Computed values

Q: What does SCAN give for PtCo (space group Pm-3m)?
A: The net moment is 1.21 μB/atom.
Experiment gives PtCo (CuAu type, P4/mmm) a saturation moment per atom of 1 μB (0 K, ordered state).

Q: What does PBE0@PBE give for ZnSiN2 (space group P3m1) (+0.75% biaxial strain in the (0001) plane)?
A: The calculated band gap is 2.70 eV.

Task: estimate the GGA-PBE result for LaNaTi2O6 (space group P4/mmm).
Answer: volume 11.9 Å³/atom

Q: What does GGA-PBE give for NaCl-type indium(II) telluride (at 3 GPa)?
A: The volume is 29.1 Å³/atom.
As measured, InTe (Fm-3m) at ambient pressure has a volume of 29.22 Å³/atom (diffraction).

Task: estimate the GGA-PBE result for AgAlTe2 (space group I-42d) (+1.6% biaxial strain in the (001) plane, other dimensions held).
Answer: lowest optical phonon at the zone centre (negative if imaginary) 33.65 cm⁻¹

Q: What does GGA-PBEsol give for ordered Sr$_{0.5}$Ca$_{0.5}$Sb$_2$O$_6$ (space group P-31m)?
A: The volume is 14.0 Å³/atom.

Q: What does GGA-PBEsol give for MnPtNi2 (space group Pmm2)?
A: The volume is 12.3 Å³/atom.

Q: What does r²SCAN give for Ti$_2$Zr$_3$HfN$_6$ (space group Cm) (+1% biaxial strain in the (001) plane)?
A: The volume is 11.3 Å³/atom.

Task: estimate the GGA-PBEsol result for Na$_2$PbO$_2$ (sodium plumbite) (space group P2$_1$2$_1$2$_1$).
Answer: energy of formation -1.27 eV/atom

Task: estimate the MACE-MPA-0 (machine-learned potential) result for Mo$_2$Ta (space group Fmmm) (-0.75% biaxial strain in the (001) plane).
Answer: energy relative to the unstrained cell 2.532 meV/atom and mean in-plane stress, positive in tension -3.315 GPa

Task: estimate the GGA-PBE result for PdFe$_7$ (space group Cmmm).
Answer: net moment 2.15 μB/atom

Q: What does SCAN give for a sheet of SnGeBi4Se8 (+2.4% biaxial strain in its plane)?
A: The calculated band gap is 0.00 eV.

Q: What does GGA-PBE give for MgZn2O3 (space group P3m1) (on the lattice of CdZn2O3)?
A: The hole mass (harmonic mean over directions) is 0.755 m_e.

Task: estimate the GGA-PBE result for Fe$_4$NbTi (space group P3m1).
Answer: net moment 0.00 μB/atom

Task: estimate the GGA-PBE result for ordered InP$_{0.5}$Sb$_{0.5}$ (space group P3m1).
Answer: energy of formation -0.11 eV/atom

Task: estimate the PET-MAD-S 1.6 (machine-learned potential) result for SnGe2Se3 (space group P-3m1).
Answer: volume 24.0 Å³/atom

Task: estimate the PBE+D3(BJ) result for fluorite TiO2 (space group Fm-3m).
Answer: energy of formation -2.81 eV/atom
Experimentally, TiO2 (P42/mnm) has a formation enthalpy of -943.9 kJ/mol, or -3.261 eV/atom (298 K, CODATA review of thermochemical data).

Q: What does GGA-PBEsol give for rhombohedral AlBi2FeO6 (space group R3) (under uniaxial strain of -0.5% in the [0001] direction) (remark: not the ground state)?
A: The largest spin moment on one atom is 3.950 μB, the energy relative to the unstrained cell is 0.203 meV/atom and the uniaxial stress, positive in tension is -0.777 GPa.

Task: estimate the r²SCAN result for a two-dimensional crystal of ZrTe$_2$O$_8$ (remark: doubtful: it includes the strain energy of another functional's geometry).
Answer: energy of formation -1.51 eV/atom

Task: estimate the GGA-PBE result for IrTiO$_4$ (space group Pmmm).
Answer: energy of formation -1.89 eV/atom

Q: What does GGA-PBEsol give for RbCdBr$_3$ (rubidium cadmium tribromide) (space group Pm-3m)?
A: The lattice constant a is 5.450 Å, the density is 4.488 g/cm³ and the mean distance to the nearest neighbour is 2.951 Å.
Experimentally, RbCdBr3 (NH4CdCl3 type, Pnma) has a density of 4.68 g/cm³.

Q: What does PET-OMat-S (machine-learned potential) give for Ni$_2$PdZrSi$_4$ (space group Pm) (+4.5% biaxial strain in the (001) plane)?
A: The volume is 14.5 Å³/atom.

Q: What does TPSS give for ordered Sn$_{0.5}$Si$_{0.5}$O$_2$ (space group P2) (remark: doubtful: it includes the strain energy of another functional's geometry)?
A: The energy of formation is -2.12 eV/atom.

Task: estimate the PET-OMAD-S (machine-learned potential) result for a two-dimensional crystal of SnHg$_2$Br$_6$.
Answer: energy of formation -0.66 eV/atom

Task: estimate the optB88-vdW result for ZrSi (zirconium monosilicide) (space group Cmmm).
Answer: density of states within about 0.2 eV of the Fermi level 0.474 states/eV per atom and mean Fermi velocity 4.394 10⁵ m/s

Task: estimate the MACE-MPA-0 (machine-learned potential) result for MnLiF$_3$ (space group R-3c) (remark: not the ground state).
Answer: volume 12.7 Å³/atom

Task: estimate the GGA-PBE result for In$_4$CrSr (space group Cmcm).
Answer: lattice constant a 4.735 Å, lattice constant b 17.78 Å and lattice constant c 7.526 Å

Task: estimate the PET-OMat-S (machine-learned potential) result for Cr2W3N5 (space group P-6m2) (remark: without LO-TO splitting).
Answer: top optical phonon 552 cm-1

Q: What does PET-OMat-S (machine-learned potential) give for AlBiLa$_2$O$_6$ (space group P4/mmm)?
A: The volume is 14.5 Å³/atom.

Q: What does GGA-PBE give for Be5Pd (space group F-43m)?
A: The bulk modulus is 149 GPa.

Task: estimate the GGA-PBEsol result for RhTe$_2$ (rhodium ditelluride) (space group Pnnm) (+1% uniaxial strain along [010], other dimensions held) (remark: doubtful: the average over energy may be far from the value at the Fermi level itself, and can even change the other way).
Answer: density of states within about 0.2 eV of the Fermi level 0.735 states/eV per atom

Q: What does GGA-PBE give for WTa$_4$C$_5$ (space group I4/m) (+1.5% uniaxial strain along [001]) (remark: doubtful)?
A: The energy relative to the unstrained cell is 3.727 meV/atom.